At the PET-MAD-S 1.6+D3(BJ) (machine-learned potential) level, SiSSe in P3m1, No. 156 shows an elastic stiffness c44 of 13.77 GPa. At the DFT-PBE level, ordered Ba0.5Sr0.5TiO3 in Fm-3m, No. 225 (ε_biax = +1.5% in the (001) plane) shows a calculated direct band gap of 1.694 eV. Experimentally, Ba0.5Sr0.5TiO3 (alloy, Pm-3m) has a smallest direct gap of 3.96 eV (film, optical transmittance). According to DFT-PBEsol, Cu2FeSiTe4 in Fmm2, No. 42 (ε_biax = -0.8% in the (001) plane) has a volume per atom of 25.2 Å3/atom. According to PET-OMat-S (machine-learned potential), ordered Sn0.5Si0.5O2 in Cmmm, No. 65 (-1% axial strain in the [001] direction) has an E_strain of 1.089 meV atom⁻¹ and a longitudinal stress in uniaxial tension (+) or compression (−) of -3.463 GPa. According to DFT-r2SCAN, a 2D slab of MnSb2F12 (uniaxial strain ε_yy = +0.75%, y in-plane and ⊥ shortest lattice vector) has an in-plane lateral strain of -0.243 %. According to DFT-PBE, RuCoPdSi6 in Imm2, No. 44 has a D(E) averaged from about 0.2 eV below to about 0.2 eV above E_F of 0.208 states/eV per atom. At the DFT (LDA) level, Fe2CoPd3Ni2 in Pmmm (-1.5% biaxial strain in the (100) plane) shows a largest Pd–ligand distance in the first coordination shell of 2.620 Å and a strain perpendicular to the (100) plane of 1.854 %. According to DFT-PBE, LaCrSb3 in Pbcm has a total magnetic moment per atom of 0.47 μB/atom. As measured, it has a saturation moment per atom of 0.32 μB (orthorhombic Pbcm, single crystal, 2 K, magnetometry). According to GFN1-xTB (tight binding), 6H-SiC (P63mc configuration 2 prior to optimization) has a calculated direct band gap of 2.961 eV. Measurements on SiC (cubic, F-43m) find a smallest direct gap of 6.0 eV (300 K). At the DFT (LDA) level, Co2NiSi6 in I4/mmm (-1.2% biaxial strain in the (001) plane) shows a D(E) averaged from about 0.2 eV below to about 0.2 eV above E_F of 0.259 states/eV per atom. At the DFT-PBEsol level, NaCrO2 in C2/m, No. 12 (remark: doubtful) shows an electron effective mass of 1.52 m_e. At the DFT-PBEsol level, Ag5As in R32, No. 155 (ε_biax = -0.8% in the (0001) plane) shows a strain perpendicular to the (0001) plane of 0.873 %. At the DFT-r2SCAN level, Sr2CaGa3Si3H3 in R3, No. 146 shows a lowest Γ-point phonon frequency excluding acoustic modes (imaginary reported as negative) of 98.59 cm⁻¹. At the rev-vdW-DF2 level, ordered Mg0.25Cd0.25Zn0.5O in P4mm, No. 99 shows a formation enthalpy of -1.40 eV per atom. According to DFT-PBE, ferroelectric NaNO2 (-1% axial strain in the [010] direction) has a static relative permittivity of 5.1. As measured, unstrained NaNO2 (Imm2) has a static permittivity of 8 (298 K, at 1 kHz). According to DFT-r2SCAN, Hf6CN3 in Pm, No. 6 (ε_biax = +0.75% in the (100) plane) has a largest Hf–ligand distance in the first coordination shell of 2.304 Å and a strain perpendicular to the (100) plane of -0.333 %.